Calculated properties

Formula, Symmetry, System, Functional, Remark, Result, observed
UCuGa, P63/mmc, "(10-10) surface, 4.0 Å film", PET-OMat-S (machine-learned potential), -, surface energy 1.33 J/m², -
CuLa3Pt, #12, "(010) face, 4.0 Å thick", DFT (r2SCAN), -, work function 2.51 eV, -
Mg2SnSiAs4, I-4, "(100) surface, 12.0 Å film", DFT (LDA), doubtful: it includes the strain energy of another functional's geometry, surface energy 0.86 J/m², -
AsLa2P, #123, -, OFR2, doubtful: it includes the strain energy of another functional's geometry, formation energy -1.72 eV per atom, -
AlFO4Se, #2, "point defect V_O[0] (site 1 of 4), 28-site supercell, all Δμ = 0 relative to the elemental phases", DFT-PBEsol, -, formation energy 1.07 eV, -
SrCaAs2P4, P1, -, r2SCAN+D3(BJ), doubtful: it includes the strain energy of another functional's geometry, formation energy -0.72 eV per atom, -
Rh2V3, #69, -, MS-PBEl, -, computed band gap 0.00 eV, -
Mg3Pb4S3Se4, #160, "point defect V_Pb[0] (site 1 of 4), 42-site supercell, all Δμ = 0 relative to the elemental phases", r2SCAN+SOC, doubtful: it includes the strain energy of another functional's geometry, formation energy 1.62 eV, -
LaY3In2, -, "(110) film, about 9 Å thick ({10-10} on the underlying hexagonal axes), with Ga for the outermost In", hybrid DFT (HSE06), -, work function 3.53 eV, -
Ge2PSc6Te3, #12, "(010) face, 5.9 Å thick", DFT (r2SCAN), -, computed band gap 0.00 eV, -
MoO6TaV, #113, "(101) face, 8.3 Å thick", DFT (r2SCAN), -, computed smallest direct gap 0.277 eV, -
Ir3Mn, #221, -, PBEsol+DMFT, -, largest lasting moment of a d shell in the paramagnet 1.706 μB; largest instantaneous moment of a d shell 2.598 μB; mass enhancement of the quasiparticles 2.388, -
Ta4WTe10, Cm, "neutral Ta vacancy (site 4 of 4), 45-atom cell, from the pure elements", r2SCAN+SOC, doubtful: it includes the strain energy of another functional's geometry, formation energy 2.70 eV, -
Mo3ReS10Ta, #8, "2D sheet, 2-layer slab", r2SCAN+D3(BJ), -, cleavage energy 0.47 J/m², -
IrPdPt6, #123, "point defect V_Ir[0], 32-site supercell, all Δμ = 0 relative to the elemental phases", PET-OMAD-S (machine-learned potential), -, formation energy 0.50 eV, -
GeNb4Si3W2, #38, -, revTPSS, doubtful: it includes the strain energy of another functional's geometry, formation energy -0.51 eV per atom, -
Sc4RuIr3, I4/mmm, -, N12, -, density of states within about 0.4 eV of the Fermi level 0.320 states/eV per atom, -
SnSi2Ge3, C2/m, "(110) surface, 7.9 Å film, hydrogen-capped", DFT-PBEsol, -, electron affinity 3.60 eV, -
K3TaNb2O9, Pm, "neutral O vacancy (site 7 of 9), 30-atom cell", r2SCANh, "doubtful: the moment doesn't fit the electron count, so bands are partly filled on this k-mesh", computed widest gap near the Fermi level 2.308 eV; computed gap between filled and empty levels 0.000 eV; net spin moment of the cell 1.5 μB; largest spin moment on one atom 0.312 μB, -
GaO3Si, #162, "(11-20) face, 9.4 Å thick", MS-B86bl, -, ionization energy 7.30 eV, -
CSi3Sn2, #8, "(010) face, 5.8 Å thick", hybrid DFT (HSE06), -, work function 4.96 eV, -
hcp cobalt, #194, "(0001) face, 17.9 Å thick", hybrid DFT (HSE06), -, computed band gap 0.00 eV, "bulk Co (P63/mmc): band gap = 0 eV (a metal, no gap)"
Cu2O5Sr3, #71, -, vdW-DF-cx, doubtful: it includes the strain energy of another functional's geometry, formation energy -2.18 eV per atom, -
SnSiC2, R3m, "Al substituting for Sn, 1 in 7", DFT (r2SCAN), -, substitution energy -1.94 eV, -